{"formula": "Fe4CoPt2Ni", "sg": "Amm2", "case": "+3.6% shear strain between [001] and [010]", "xc": "PBEsol", "theoretical band gap Eg [eV]": 0.00}
{"formula": "W2Hf2S5Se3", "sg": "P3m1", "xc": "PW91", "near-Fermi-level density of states (DOS, window half-width ≈ 0.4 eV) [states/eV per atom]": 0.218}
{"formula": "Sc2Hf3C4N", "sg": "R3m", "xc": "MACE-MPA-0 (machine-learned potential)", "c44 [GPa]": 141.5}
{"formula": "NaNdS2", "sg": "R-3m", "case": "-0.5% biaxial strain in the (0001) plane", "xc": "r²SCAN0+D4", "net magnetization [Bohr magnetons per atom]": 0.75}
{"formula": "NbNBr", "sg": "Pmn2_1", "xc": "LDA", "cell volume per atom [Å³/atom]": 20.0}
{"formula": "InGaAlP3", "sg": "P3m1", "case": "-3% biaxial strain in the (0001) plane, other dimensions held", "xc": "PET-OMat-S (machine-learned potential)", "strain energy Es [meV/atom]": 23.46, "mean in-plane stress (negative in compression) [GPa]": -5.880}
{"formula": "Pb3ZnS2Se2", "sg": "Cm", "xc": "r2SCAN", "cell volume per atom [Å³/atom]": 31.7}
{"formula": "Ru4Pb3Si", "sg": "R3", "xc": "RPBE", "remark": "doubtful: it includes the strain energy of another functional's geometry", "formation energy [eV per atom]": 0.35}
{"formula": "Sb2POF", "sg": "P4/nmm", "xc": "PBEsol", "near-Fermi-level density of states (DOS, window half-width ≈ 0.2 eV) [states/eV per atom]": 0.152}
{"formula": "2H-SiGe", "case": "+2.4% biaxial strain in the (11-20) plane", "xc": "PBEsol", "strain perpendicular to the (11-20) plane [%]": -0.958}
{"formula": "In3Ga5Te3Se5", "sg": "P3m1", "case": "-3% biaxial strain in the (0001) plane", "xc": "PBE+D3(BJ)", "cell volume per atom [Å³/atom]": 27.0}
{"formula": "Ga2PN", "sg": "P-4m2", "case": "at 8 GPa", "xc": "PBEsol", "cell volume per atom [Å³/atom]": 14.5}
{"formula": "Ag2ZnC4N4S4", "sg": "C2/c", "case": "+1.5% uniaxial strain along [100]", "xc": "PBEsol", "lattice parameter a [Å]": 19.76, "b lattice parameter [Å]": 7.703, "c [Å]": 7.945, "volumetric mass density [g/cc]": 2.832, "avg. NN distance rNN [Å]": 1.528, "d_min(C–first shell) [Å]": 1.176}
{"formula": "TaVN2", "sg": "P-6", "case": "+2% biaxial strain in the (0001) plane", "xc": "r2SCAN", "theoretical band gap Eg [eV]": 0.00}
{"formula": "SiO2", "sg": "C2/c", "case": "+1.6% uniaxial strain along [001]", "xc": "PW91", "remark": "doubtful", "harmonic average of the effective mass of holes over crystal directions [m0]": 2.198}
{"formula": "ScTaFe3Pt3", "sg": "P-4m2", "case": "+2% biaxial strain in the (001) plane", "xc": "AM05", "net magnetization [Bohr magnetons per atom]": 0.71}
{"formula": "MgMnSc2", "sg": "Pmm2", "case": "at 8 GPa", "xc": "MACE-MPA-0 (machine-learned potential)", "cell volume per atom [Å³/atom]": 18.2}
{"formula": "CdHgSe2", "sg": "P-4m2", "case": "-1.5% biaxial strain in the (001) plane", "xc": "PBE", "cell volume per atom [Å³/atom]": 30.0}
{"formula": "rubidium hexafluoromanganate(IV)", "sg": "Fm-3m", "case": "-0.8% biaxial strain in the (111) plane", "xc": "PET-OMat-S+D3(BJ) (machine-learned potential)", "cell volume per atom [Å³/atom]": 17.4, "experiment": "unstrained Rb2MnF6 (Fm-3m): volume 16.64 Å³/atom (diffraction)"}
{"formula": "HfCo2", "sg": "Fd-3m", "xc": "optB88-vdW", "electronic density of states at the Fermi level N(EF) [states/eV per atom]": 1.397, "spin polarization ratio near the Fermi energy [%]": 15.79, "maximum atom-resolved spin moment [Bohr magnetons]": 0.245}
{"formula": "Nb2WCrN4", "sg": "Amm2", "case": "-1% biaxial strain in the (001) plane", "xc": "PBEsol", "cell volume per atom [Å³/atom]": 9.8}
{"formula": "TaNb2N3", "sg": "C2/m", "case": "at 2.5 GPa", "xc": "PET-OMAD-S (machine-learned potential)", "cell volume per atom [Å³/atom]": 10.4}
{"formula": "BaSrZr2Se6", "sg": "P-6m2", "xc": "PET-OMat-S (machine-learned potential)", "cell volume per atom [Å³/atom]": 28.4}
{"formula": "ZnCd3S3Se", "sg": "P1", "case": "P1 order with 46% unlike pairs", "xc": "LDA", "remark": "doubtful: it includes the strain energy of another functional's geometry", "formation energy [eV per atom]": -0.67}